crystal	symmetry	case	functional	remark	result	expt.
ferroelectric LiNbO3	R3c	-	HSE06@PBE	-	calculated minimum direct band gap 5.495 eV	smallest direct gap = 3.9 eV (single crystal, 298 K, direct transition)
α-GeTe	R3m, rhombohedral	(0001) biaxial strain, ε_∥ = +3%, ε_⊥ = 0	PBE	-	calculated bandgap 0.61 eV	unstrained GeTe (R3m): optical gap = 0.8 eV (crystalline, approximate absorption edge, probably Burstein-shifted above the true gap)
RuMnAs	P-62m, hexagonal	-	LAK	-	average volume per atom 15.3 Å3/atom	volume = 14.76 Å³/atom (diffraction)
Co7Ir3	P3m1, trigonal	under 2.5 GPa	rev-vdW-DF2	-	DOS near E_F (about ±0.2 eV) 1.068 states/eV per atom; spin polarization near the Fermi level -21.53 %; largest atomic spin magnetic moment 1.636 μ_B	-
rock-salt ScP	-	-	SevenNet-l3i5 (machine-learned potential)	without LO-TO splitting	highest-frequency Γ mode without LO–TO splitting 279 1/cm	-
SnGeSi2O8	Cmm2, orthorhombic	(100) biaxial strain, ε = +0.8%	PBEsol	-	average volume per atom 9.4 Å3/atom	-
ZrNi3Cs2F12	R-3m, rhombohedral	-	PBE	-	average volume per atom 17.0 Å3/atom	-
Nb2CaSrO6	P4/mmm, tetragonal	-	PBEsol	-	DOS near E_F (about ±0.2 eV) 0.235 states/eV per atom	-
TaYO4	Cmmm, orthorhombic	lattice parameters set to ScTaO4 values	PBE	-	softest optical mode frequency at q = 0 (negative if unstable) -116.6 1/cm; average electronic part of the relative permittivity 4.850; static refractive index n(0) averaged over directions 2.202	-
MoSTe	R3m, rhombohedral	(0001) biaxial strain, ε = +2.4%	PBE+D3(BJ)	without LO-TO splitting	highest-frequency Γ mode without LO–TO splitting 399 1/cm	-
LiMg	Pm-3m, cubic	lattice parameters set to MgAg values	PBEsol	-	bulk modulus B_0 40 GPa	-
AlInO3	R3, rhombohedral	-	SevenNet-l3i5 (machine-learned potential)	-	G_H 81.18 GPa; Hill-averaged Young's modulus 207.1 GPa; single-crystal elastic constant C11 330.8 GPa; single-crystal elastic constant C12 133.9 GPa; single-crystal elastic constant C13 64.83 GPa; single-crystal elastic constant C33 234.6 GPa	-
ZnCd3S2Se2	P3m1, trigonal	-	PBEsol	-	reciprocal of the direction-averaged inverse hole effective mass 0.228 m₀	-
Nb2ScLaO8	C2, monoclinic	-	r²SCAN	-	calculated minimum direct band gap 3.910 eV	-
Ba8As4OH2	I4/mmm, tetragonal	-	PBEsol	-	lattice parameter along the a axis 5.011 Å; cell length c 35.50 Å; density 5.276 g/cm^3; average nearest-neighbor distance ⟨d_NN⟩ 2.800 Å; min. Ba–1NN distance 2.505 Å; maximum distance from Ba to its first-shell neighbors 3.960 Å	-
Al2In5PAs6	Imm2, orthorhombic	(001) biaxial strain, ε_∥ = -1.5%, ε_⊥ = 0	PBEsol	-	reciprocal of the direction-averaged inverse hole effective mass 0.081 m₀; strain energy per atom 5.299 meV atom⁻¹; average in-plane normal stress (+ tensile, − compressive) -2.205 GPa	-
NiCo2RuSi8	P4/mmm, tetragonal	-	LDA	doubtful: it includes the strain energy of another functional's geometry	E_form -0.50 eV atom⁻¹	-
LiH2N	I-4, tetragonal	under 2 GPa	PBEsol	-	average volume per atom 7.2 Å3/atom	LiH2N (I-4) at ambient pressure: volume = 8.15 Å³/atom (diffraction)
GeHf5N8	Pm, monoclinic	-	PET-MAD-S 1.6 (machine-learned potential)	-	E_form -1.45 eV atom⁻¹	-
GaIn2As3	I-4m2, tetragonal	-	PBEsol	without LO-TO splitting	highest-frequency Γ mode without LO–TO splitting 238 1/cm	-
NiPd2Co	Cmmm, orthorhombic	-	PET-OMat-S (machine-learned potential)	-	G_H 75.27 GPa; Hill-averaged Young's modulus 193.7 GPa; isotropic Poisson ratio (VRH) 0.286; v_L (polycrystal) 4.921 km s⁻¹; v_t (polycrystal) 2.693 km s⁻¹; Debye temperature from elastic wave velocities 378.1 K	-
Al3NiPt	P3m1, trigonal	-	PBE	-	DOS near E_F (about ±0.2 eV) 0.207 states/eV per atom	-
CdMn	Pm-3m, cubic	-	PBE	not the ground state	bulk modulus B_0 73 GPa	-
Sr2KAsI2	P-6m2, hexagonal	-	PBEsol	-	density 4.060 g/cm^3; average nearest-neighbor distance ⟨d_NN⟩ 3.281 Å; lattice parameter along the a axis 4.495 Å; cell length c 12.70 Å; K-site bond length averaged over the 6 nearest neighbours 3.462 Å	-
Ga5P3As2	I-4m2, tetragonal	-	PET-MAD-S 1.6 (machine-learned potential)	-	E_form -0.48 eV atom⁻¹	-
BiIn2	P63/mmc, hexagonal	-	PBEsol	-	lattice parameter along the a axis 5.403 Å; cell length c 6.606 Å; density 8.722 g/cm^3; average nearest-neighbor distance ⟨d_NN⟩ 3.181 Å	a = 5.496, c = 6.579 Å (C7)
TaAlSr2O6	P4/mmm, tetragonal	-	PBEsol	-	lattice parameter along the a axis 3.924 Å; cell length c 7.797 Å; density 6.627 g/cm^3; average nearest-neighbor distance ⟨d_NN⟩ 2.080 Å	-
TlMn2P3	P-6m2, hexagonal	under 9 GPa	PBEsol	-	DOS near E_F (about ±0.2 eV) 0.689 states/eV per atom; spin polarization near the Fermi level 47.09 %; largest atomic spin magnetic moment 0.949 μ_B	-
Ag5Cl3I2	Immm, orthorhombic	(001) biaxial strain, ε = +1%	PBEsol	doubtful	reciprocal of the direction-averaged inverse hole effective mass 0.581 m₀	-
Ru4GeSi3	R3, rhombohedral	-	r²SCAN	doubtful: the gap is so narrow that the bands may be inverted	electron band mass 1.16 m₀	-
AlYSe3	R32, rhombohedral	-	PBEsol	-	E_form -1.25 eV atom⁻¹	-
InS	-	2D slab	revPBE	-	calculated minimum direct band gap 2.120 eV	-